We ran HISS on NaLi<sub>3</sub>Be<sub>2</sub>S<sub>4</sub> (#8) and found that its volume is 15.6 Å3/atom.

We ran MS1 on Cu4GaAl3 (P4/mmm) and found that its volume is 13.1 Å3/atom.

When Au<sub>4</sub>PdSn<sub>3</sub> (#25) is calculated with hybrid DFT (HSE06), the volume is 21.6 Å3/atom.

We ran DFT (r2SCAN) on NbW<sub>4</sub>Mo (#12) and found that its volume is 16.1 Å3/atom.

We ran DFT (PBEsol) on Na<sub>2</sub>B<sub>2</sub>ZrO<sub>6</sub> (#166) and found that its volume is 11.6 Å3/atom.

We ran MS0 on Hg2Zn2S3Te (P3m1) and found that its volume is 24.7 Å3/atom.

When IrNiSi<sub>4</sub> (#123) is calculated with PET-OMat-S (machine-learned potential), the volume is 14.4 Å3/atom.

When VWTaRu (#216) is calculated with PET-OMAD-S (machine-learned potential), the volume is 14.8 Å3/atom.

We ran hybrid DFT (HSE06) on HgPb<sub>2</sub>I<sub>4</sub> (#12) and found that its volume is 56.8 Å3/atom.

We ran hybrid DFT (HSE06) on Rb<sub>2</sub>MnSnS<sub>4</sub> (#121) and found that its volume is 27.6 Å3/atom.

When trigonal Li<sub>2</sub>ZrF<sub>6</sub> is calculated with r2SCAN-L, the volume is 10.8 Å3/atom. When it is measured, the volume is 11.09 Å³/atom (diffraction).

We ran SevenNet-l3i5 (machine-learned potential) on Ti<sub>4</sub>C<sub>2</sub>GeAl (#187) and found that its volume is 13.7 Å3/atom.

When CoSnO<sub>3</sub> (#148) is calculated with DFT (r2SCAN), the volume is 11.3 Å3/atom.

We ran DFT (r2SCAN) on FeIr<sub>2</sub>Cd<sub>3</sub> (#123) (remark: not the ground state) and found that its volume is 16.5 Å3/atom.

When ZrV5 (P2/m) is calculated with BEEF-vdW, the volume is 15.0 Å3/atom.

When KInS (#11) is calculated with DFT (r2SCAN), the volume is 30.5 Å3/atom.

We ran HISS+SOC on Tl<sub>2</sub>SnHg<sub>2</sub>Te<sub>4</sub> (#12) and found that its volume is 33.3 Å3/atom.

We ran rMS-RPBEl on HfPdAgCd (#216) and found that its volume is 17.9 Å3/atom.

We ran HSE12s on Tl<sub>2</sub>LiIrCl<sub>6</sub> (#87) and found that its volume is 24.2 Å3/atom.

When Ti<sub>4</sub>IrAu (#123) is calculated with r2SCAN+D3(BJ)-ATM+SOC, the volume is 16.0 Å3/atom.

We ran DFT (PBEsol) on Ga5N3O3 (Pmm2) and found that its volume is 12.3 Å3/atom.

We ran SCAN+rVV10 on CdI2-type HfSe<sub>2</sub> ([0001] axis strained uniaxially by +1%) and found that its volume is 25.2 Å3/atom.

We ran vdW-DF-cx on WTiGeSi3 (P4/mmm) and found that its volume is 14.1 Å3/atom.

We ran DFT (r2SCAN) on CsNa<sub>2</sub>Bi (#59) ([010] axis strained uniaxially by -0.5%) and found that its volume is 41.2 Å3/atom.

When Ti3GeTe8 (P2) is calculated with MACE-MPA-0 (machine-learned potential), the volume is 27.9 Å3/atom.

When Pd<sub>5</sub>AuCu<sub>2</sub> (#139) is calculated with DFT (PBEsol), the volume is 14.1 Å3/atom.

When Mg<sub>2</sub>Ge<sub>4</sub>Te<sub>3</sub>Se<sub>3</sub> (#8) is calculated with DFT (PBEsol), the volume is 23.9 Å3/atom.

When NbAgAu (P63/mmc) is calculated with hybrid DFT (HSE06), the volume is 17.1 Å3/atom.

When PbCdSe2 (R-3m) (+1% uniaxial strain along [0001]) is calculated with PET-MAD-S 1.6 (machine-learned potential), the volume is 26.1 Å3/atom.

We ran vdW-DF3-opt1 on V<sub>2</sub>Se (#129) and found that its volume is 15.5 Å3/atom.

We ran HISS+SOC on TaNb<sub>2</sub>Pd<sub>6</sub>Al<sub>3</sub> (#65) and found that its volume is 15.0 Å3/atom.

When CsCuClI (#63) is calculated with BEEF-vdW, the volume is 36.1 Å3/atom.